Computed values

hybrid DFT (HSE06) predicts that Zr4HfSiN2 (P-6m2) (biaxially strained by -1.2% in the (0001) plane) has a calculated band gap of 0.00 eV.
rMS-RPBEl gives Pt5Ga3 (Pbam) (-1% uniaxial deformation along [001]) a calculated band gap of 0.00 eV.
hybrid DFT (HSE06) gives MgGaF5 (C2/c) a calculated band gap of 7.77 eV.
HSE12s gives SrMgAg2Au3 (C2) a calculated band gap of 0.00 eV.
DFT (PBEsol) predicts that Nb5Zn (P4/mmm) (on the lattice of Zr5Zn) has a calculated band gap of 0.00 eV.
DSH predicts that AlInTeS5 (P1) has a calculated band gap of 2.73 eV.
hybrid DFT (HSE06) predicts that TiMoSiC3 (P3m1) has a calculated band gap of 0.00 eV.
hybrid DFT (HSE06) gives MnFeGe (Pmmn) (+0.8% biaxial strain in the (001) plane) a calculated band gap of 0.00 eV.
DD-r²SCANH gives C6H4ClNO2 (P1) a calculated band gap of 5.83 eV.
M11 predicts that ScGe2SbTe5 (P3m1) (+2% biaxial strain in (0001), no Poisson relaxation) has a calculated band gap of 3.92 eV.
hybrid DFT (HSE06) predicts that Pb2SnSiAs4 (I-4) has a calculated band gap of 0.39 eV.
rVV10 gives TaF3Br (C2/m) a calculated band gap of 1.65 eV.
hybrid DFT (HSE06) predicts that Ag2MnSeO6 (R3) (in the Ag2MnTeO6 lattice) has a calculated band gap of 1.76 eV.
hybrid DFT (HSE06) predicts that chalcopyrite AgGaS2 (I-42d) (-0.8% biaxial strain in the (110) plane) has a calculated band gap of 2.30 eV. In experiments on unstrained AgGaS2 (chalcopyrite, I-42d), the band gap is 2.69 eV (300 K, direct).
GW (G₀W₀@r²SCAN) gives TlCu2InCl6 (R-3) (-2.25% uniaxial strain along [11-20], other dimensions held) a calculated band gap of 2.79 eV.
DFT (r2SCAN) predicts that TaNbO5 (Immm) has a calculated band gap of 2.27 eV.
hybrid DFT (HSE06) gives Nb2S2SeTe (Pm) a calculated band gap of 0.00 eV.
hybrid DFT (HSE06) predicts that AuAg5 (C2/m) (16 GPa) has a calculated band gap of 0.00 eV.
hybrid DFT (HSE06) gives CuCNS (P63mc) (+3.38% shear strain between [0001] and [11-20]) a calculated band gap of 3.50 eV. Experimentally, unstrained CuCNS (P63mc) has a band gap of 3.6 eV.
hybrid DFT (HSE06) predicts that NbZn4 (R-3m) has a calculated band gap of 0.00 eV.
hybrid DFT (HSE06) gives Bi2TeO6 (Cmce) (biaxially strained by -2% in the (100) plane) a calculated band gap of 2.86 eV.
DFT (PBEsol) gives Hg2Mg5S4Se3 (R3m) (+4.5% biaxial strain in (11-20), no Poisson relaxation) (remark: doubtful: the gap is so narrow that the bands may be crossed or inverted) a calculated band gap of 0.13 eV.
hybrid DFT (HSE06) gives Pb8S5SeTe2 (P2/m) (+4.5% uniaxial deformation along [001]) a calculated band gap of 0.35 eV.
DFT (r2SCAN) gives NaLi3PtO4 (Cm) (58% unlike-species pairs, Cm ordering) a calculated band gap of 0.00 eV.
HSE06+D3(BJ) predicts that ordered HfS1.5Te0.5 (C2/m) (+1% uniaxial deformation along [010]) has a calculated band gap of 0.57 eV.
hybrid DFT (HSE06) gives LuScTl2Se4 (P2/m) a calculated band gap of 1.23 eV.
DFT (r2SCAN) gives tetragonal YNbO4 (I41/a) (1.5 GPa) a calculated band gap of 4.33 eV. Experiment gives YNbO4 (monoclinic fergusonite, C2/c) at ambient pressure a band gap of 4.56 eV (powder, 300 K, diffuse reflectance).
hybrid DFT (HSE06) predicts that RbKMoCl4Br2 (C2) has a calculated band gap of 1.29 eV.
HISS gives Zr10CrW (P-1) (+0.8% biaxial strain in the (001) plane) a calculated band gap of 0.00 eV.
PBE0 gives BiPSe3 (P21/m) (in the BiAsSe3 lattice) a calculated band gap of 1.36 eV.
HISS predicts that VTaS4 (P2/c) (remark: doubtful: a missing or small moment may come from starting with too little spin, or none) has a calculated band gap of 0.00 eV.
HSEsol gives La2AsPO8 (I-4) a calculated band gap of 6.38 eV.